Computed values

At the M06-SX level, Ga3PSb2 (space group I-4m2, No. 119) (at 0.5 GPa) shows a calculated Eg^dir of 0.968 eV.
At the PBE0-1/3 level, beta-gallium(II) sulfide (space group P63/mmc, No. 194) shows a calculated Eg^dir of 4.086 eV. In the lab, it shows a smallest direct gap of 2.92 eV (modulated reflectance at room temperature).
According to HSE06, In2Ga2Al3As7 (space group R3m, No. 160) has a calculated Eg^dir of 1.104 eV.
At the GW (G0W0 from HSE06) level, Al2TeSe4 (space group I4/m) shows a calculated Eg^dir of 3.145 eV.
At the GW (G0W0 from r2SCAN) level, CsCl-type SrTe (space group Pm-3m) shows a calculated Eg^dir of 1.558 eV. Experimentally, SrTe (Fm-3m) has a smallest direct gap of 3.6 eV (optical spectroscopy).
According to HSEsol, Na2Cu2SeTe (space group P-6m2) has a calculated Eg^dir of 0.645 eV.
According to HSE06, Ba3B2Ti3O12 (space group P-62m, No. 189) (biaxially strained by -0.8% in the (0001) plane) has a calculated Eg^dir of 4.157 eV.
According to TASK, Al3PSb2 (space group Imm2) (+4.5% biaxial strain in the (001) plane) has a calculated Eg^dir of 1.876 eV.
At the HSE06 level, calcium magnesium nitride (CaMg2N2) (space group P-3m1, No. 164) shows a calculated Eg^dir of 3.279 eV. When CaMg2N2 (P-3m1) is measured, the band gap is 3.2 eV (trigonal P-3m1, powder, 300 K, diffuse reflectance).
At the WC level, ordered Rb1.5K0.5Se (space group P-4m2, No. 115) (in the unit cell of Rb3KS2) shows a calculated Eg^dir of 2.103 eV.
According to PBEsol+D3(BJ), Na3AuO (space group Pm-3m) (+2% biaxial strain in the (001) plane) has a calculated Eg^dir of 0.969 eV.
At the DD-r2SCANH level, GaAl2P2Sb (space group I-4m2, No. 119) shows a calculated Eg^dir of 1.856 eV.
According to HSE06, ZrSi2C3 (space group Imm2, No. 44) (biaxially strained by -3.6% in the (100) plane) has a calculated Eg^dir of 0.844 eV, a ΔE vs. the undeformed cell of 49.19 meV per atom and a mean in-plane normal stress in the tension-positive convention of -18.69 GPa.
At the PBEsol+SOC level, ordered Cs0.5K0.5Br0.5I0.5 (space group R3m, No. 160) (-1% [0001] uniaxial strain) shows a calculated Eg^dir of 3.390 eV.
At the DD-RSH-CAM level, ordered Sr0.25Ba0.75S (space group R-3m, No. 166) shows a calculated Eg^dir of 4.123 eV.
At the AM05 level, BaSnSSe (space group Pmm2, No. 25) shows a calculated Eg^dir of 0.547 eV.
At the HSE06 level, Ga4Al2Sb3P3 (space group P3m1) shows a calculated Eg^dir of 0.248 eV.
According to HSE06, LiNaMoO4 (space group I-4, No. 82) has a calculated Eg^dir of 6.239 eV.
At the r²SCAN level, KAuS (space group Cmcm, No. 63) shows a calculated Eg^dir of 2.637 eV.
At the BLYP level, ordered MgS0.4Te0.6 (space group I-4m2, No. 119) (applied [110]–[001] shear of +5.4%) shows a calculated Eg^dir of 2.063 eV.
According to LDA, Bi3InS6 (space group R3m, No. 160) (biaxially strained by +4.5% in the (0001) plane) has a calculated Eg^dir of 0.308 eV.
At the HSE06 level, ordered Mg0.2Cd0.8S0.4Se0.6 (space group Imm2, No. 44) (biaxially strained by +3% in the (001) plane) shows a calculated Eg^dir of 1.910 eV.
At the LDA level, ordered Cd0.5Zn0.5S0.625Se0.375 (space group P3m1, No. 156) shows a calculated Eg^dir of 0.397 eV.
At the r2SCAN+D3(BJ)-ATM+SOC level, Hf2PtSe3Te3 (space group Cm, No. 8) (-2% [010] uniaxial strain) (remark: doubtful: the gap is so narrow that the bands may be crossed or inverted) shows a calculated Eg^dir of 0.303 eV.